Simulation summary

## P2Te2O9 (space group Cc)
G0W0 with the Bethe-Salpeter equation (from r2SCAN) results
theoretical optical gap E_opt from G_0W_0 plus the Bethe-Salpeter equation: 5.18 eV
lowest G₀W₀-BSE excitation energy at Q = 0: 5.18 eV
theoretical exciton binding energy included in the optical gap: 0.85 eV
experimental value: band gap 4.3 eV

## Na2TeO4 (space group P21/c)
G0W0 with the Bethe-Salpeter equation (from r2SCAN) results
theoretical optical gap E_opt from G_0W_0 plus the Bethe-Salpeter equation: 4.01 eV
lowest G₀W₀-BSE excitation energy at Q = 0: 4.08 eV
binding energy Eb of the lowest singlet exciton (G₀W₀ bands): 1.11 eV

## In3GaO6 (space group Ia-3)
G0W0 with the Wannier-Mott model (from r2SCAN) results
remark: with the binding by the Wannier-Mott model
theoretical optical gap E_opt from G_0W_0 plus the Bethe-Salpeter equation: 2.92 eV
lowest G₀W₀-BSE excitation energy at Q = 0: 3.00 eV

## LiYS2 (space group R-3m)
G0W0 with the Bethe-Salpeter equation (from r2SCAN) results
remark: estimated for the indirect exciton, with the direct one at 4.24 eV
theoretical optical gap E_opt from G_0W_0 plus the Bethe-Salpeter equation: 3.16 eV

## YAlO3 (space group Pnma)
G0W0 with the Bethe-Salpeter equation (from r2SCAN) results
theoretical optical gap E_opt from G_0W_0 plus the Bethe-Salpeter equation: 7.71 eV
lowest G₀W₀-BSE excitation energy at Q = 0: 7.71 eV
theoretical exciton binding energy included in the optical gap: 0.66 eV

## LaZrSbO6 (space group P312)
G0W0 with the Bethe-Salpeter equation (from r2SCAN) results
theoretical optical gap E_opt from G_0W_0 plus the Bethe-Salpeter equation: 5.37 eV
lowest G₀W₀-BSE excitation energy at Q = 0: 5.40 eV
theoretical exciton binding energy included in the optical gap: 0.47 eV

## Ag2Mg2TeO6 (space group C2/m)
G0W0 with the Bethe-Salpeter equation (from r2SCAN) results
remark: estimated for the indirect exciton, with the direct one at 3.00 eV
theoretical optical gap E_opt from G_0W_0 plus the Bethe-Salpeter equation: 2.80 eV

## ordered K0.5Na0.5NbO3 (space group Pm)
G0W0 with the Bethe-Salpeter equation (from r2SCAN) results
remark: estimated for the indirect exciton, with the direct one at 3.68 eV
theoretical optical gap E_opt from G_0W_0 plus the Bethe-Salpeter equation: 3.28 eV

## BaMg2Sb2 (space group P-3m1)
G0W0 with the Wannier-Mott model (from r2SCAN) results
remark: estimated for the indirect exciton, with the direct one at 2.38 eV, and with the binding by the Wannier-Mott model
theoretical optical gap E_opt from G_0W_0 plus the Bethe-Salpeter equation: 1.67 eV

## CaSnTeO6 (space group P312)
G0W0 with the Bethe-Salpeter equation (from r2SCAN) results
remark: estimated for the indirect exciton, with the direct one at 4.92 eV
theoretical optical gap E_opt from G_0W_0 plus the Bethe-Salpeter equation: 4.63 eV

## Zn2TaN3 (space group Cmc21)
G0W0 with the Bethe-Salpeter equation (from r2SCAN) results
remark: estimated for the indirect exciton, with the direct one at 3.51 eV
theoretical optical gap E_opt from G_0W_0 plus the Bethe-Salpeter equation: 3.43 eV
experimental value: Zn2TaN3 (alloy, P63mc): band gap 2.4 eV (film, UV-Vis absorption)

## wolframite InTaO4 (space group P2/c)
G0W0 with the Bethe-Salpeter equation (from r2SCAN) results
remark: estimated for the indirect exciton, with the direct one at 5.34 eV
theoretical optical gap E_opt from G_0W_0 plus the Bethe-Salpeter equation: 5.13 eV

## LiGe2N3 (space group Cmc21)
G0W0 with the Wannier-Mott model (from r2SCAN) results
remark: with the binding by the Wannier-Mott model
theoretical optical gap E_opt from G_0W_0 plus the Bethe-Salpeter equation: 4.65 eV
lowest G₀W₀-BSE excitation energy at Q = 0: 4.65 eV
experimental value: band gap 3.9 eV (powder, diffuse reflectance)

## thortveitite-type In2Ge2O7 (space group C2/m)
G0W0 with the Bethe-Salpeter equation (from r2SCAN) results
theoretical optical gap E_opt from G_0W_0 plus the Bethe-Salpeter equation: 4.28 eV
lowest G₀W₀-BSE excitation energy at Q = 0: 4.28 eV
binding energy Eb of the lowest singlet exciton (G₀W₀ bands): 0.28 eV
experimental value: band gap 4.43 eV

## TeO2 (space group P212121)
G0W0 with the Bethe-Salpeter equation (from r2SCAN) results
remark: estimated for the indirect exciton, with the direct one at 4.52 eV
theoretical optical gap E_opt from G_0W_0 plus the Bethe-Salpeter equation: 4.39 eV
experimental value: TeO2 (amorphous): optical gap 3.79 eV (UV optical absorption)

## CaTe3O8 (space group C2/c)
G0W0 with the Bethe-Salpeter equation (from r2SCAN) results
remark: estimated for the indirect exciton, with the direct one at 3.86 eV
theoretical optical gap E_opt from G_0W_0 plus the Bethe-Salpeter equation: 3.78 eV

## Sc2MoO6 (space group P42/mnm)
G0W0 with the Bethe-Salpeter equation (from r2SCAN) results
theoretical optical gap E_opt from G_0W_0 plus the Bethe-Salpeter equation: 2.70 eV
lowest G₀W₀-BSE excitation energy at Q = 0: 2.70 eV
theoretical exciton binding energy included in the optical gap: 0.52 eV

## CaTi2SnO6 (space group Amm2)
G0W0 with the Bethe-Salpeter equation (from r2SCAN) results
theoretical optical gap E_opt from G_0W_0 plus the Bethe-Salpeter equation: 3.22 eV
lowest G₀W₀-BSE excitation energy at Q = 0: 3.22 eV
theoretical exciton binding energy included in the optical gap: 0.35 eV

## MgAl2GeN4 (space group I-42m)
G0W0 with the Wannier-Mott model (from r2SCAN) results
remark: with the binding by the Wannier-Mott model
theoretical optical gap E_opt from G_0W_0 plus the Bethe-Salpeter equation: 5.25 eV
lowest G₀W₀-BSE excitation energy at Q = 0: 5.25 eV

## Tl2Ti4O9 (space group C2/m)
G0W0 with the Bethe-Salpeter equation (from r2SCAN) results
theoretical optical gap E_opt from G_0W_0 plus the Bethe-Salpeter equation: 4.07 eV
lowest G₀W₀-BSE excitation energy at Q = 0: 4.10 eV
theoretical exciton binding energy included in the optical gap: 0.65 eV

## NaGaSi2O6 clinopyroxene
G0W0 with the Bethe-Salpeter equation (from r2SCAN) results
theoretical optical gap E_opt from G_0W_0 plus the Bethe-Salpeter equation: 7.31 eV
lowest G₀W₀-BSE excitation energy at Q = 0: 7.40 eV
theoretical exciton binding energy included in the optical gap: 0.63 eV

## Zn2GeSe4 (space group I-42m)
G0W0 with the Wannier-Mott model (from r2SCAN) results
remark: with the binding by the Wannier-Mott model
theoretical optical gap E_opt from G_0W_0 plus the Bethe-Salpeter equation: 2.84 eV
lowest G₀W₀-BSE excitation energy at Q = 0: 2.84 eV

## ordered Mg0.2Cd0.8O (space group I-4)
G0W0 with the Wannier-Mott model (from r2SCAN) results
remark: with the binding by the Wannier-Mott model
theoretical optical gap E_opt from G_0W_0 plus the Bethe-Salpeter equation: 1.61 eV
lowest G₀W₀-BSE excitation energy at Q = 0: 1.61 eV

## KMgSb (space group P4/nmm)
G0W0 with the Wannier-Mott model (from r2SCAN) results
remark: with the binding by the Wannier-Mott model
theoretical optical gap E_opt from G_0W_0 plus the Bethe-Salpeter equation: 2.31 eV